Crystal; Symmetry; System; measured; Method; Result
hcp Hf; -; at 1.5 GPa; "Hf (P63/mmc) at ambient pressure: density 13.28 g/cm³ (298 K, from structural data); Hf (hexagonal, P63/mmc) at ambient pressure: a = 3.188, c = 5.042 Å (293 K)"; DFT (PBEsol); "lattice constant a 3.142 Å; lattice constant c 4.975 Å; density 13.94 g/cm³; mean distance to the nearest neighbour 3.079 Å; shortest distance from Hf to its first shell of neighbours 3.079 Å; longest distance from Hf to its first shell of neighbours 3.142 Å"
Ba3SrTe4; Pm-3m, cubic; -; -; HSE06@PBE; computed band gap 2.18 eV
NbP; P-6m2, hexagonal; -; -; LDA (VWN); "density of states within about 0.2 eV of the Fermi level 0.263 states/eV per atom; mean Fermi velocity 3.163 10⁵ m/s"
TiRuAl; I4mm, tetragonal; -; -; DFT (PBEsol); "density of states within about 0.2 eV of the Fermi level 0.988 states/eV per atom; mean Fermi velocity 1.891 10⁵ m/s; spin polarisation near the Fermi level -2.91 %; shear modulus (Hill average) 79.71 GPa; Young's modulus (Hill average) 207.6 GPa; elastic constant C11 281.0 GPa"
w-InN; -; -0.5% uniaxial strain along [0001]; unstrained InN (P63mc): volume 15.39 Å³/atom (diffraction); GFN1-xTB (tight binding); volume 17.4 Å³ per atom
α-Ta; -; -; volume 18.01 Å³/atom (diffraction); spline MEAM (force field); volume 18.4 Å³ per atom
MgSnN2; R-3m, rhombohedral; -; -; PET-OMat-S (machine-learned potential); bulk modulus 149 GPa
rock-salt NaBr; -; -; Poisson's ratio 0.264 (NaCl structure, polycrystal, 298 K, Voigt-Reuss-Hill average of single-crystal constants, from single-crystal elastic constants), longitudinal speed of sound 3.33 km/s (298 K), transverse speed of sound 1.912 km/s (NaCl structure, polycrystal, derived from elastic constants and density, VRH average), Debye temperature 224 K (NaCl structure, from elastic constants, near 0 K); DFT (PBEsol); "Poisson's ratio (Hill average) 0.264; longitudinal speed of sound in a polycrystal 3.413 km/s; transverse speed of sound in a polycrystal 1.931 km/s; elastic Debye temperature 216.2 K"
zinc-blende InP; F-43m, cubic; +1.5% uniaxial strain along [001]; unstrained InP (F-43m): band gap 1.42 eV (Varshni fit to 0 K); GLLB-SC; computed smallest direct gap 1.385 eV
Ti2CN; P4/mmm, tetragonal; -; -; DFT (PBEsol); elastic Debye temperature 984.5 K
Ta3TiC4; P4/mmm, tetragonal; -; -; DFT (PBE); density of states within about 0.2 eV of the Fermi level 0.325 states/eV per atom
TiSiC2; R3m, rhombohedral; +2% biaxial strain in the (0001) plane; -; DFT (r2SCAN); computed smallest direct gap 1.700 eV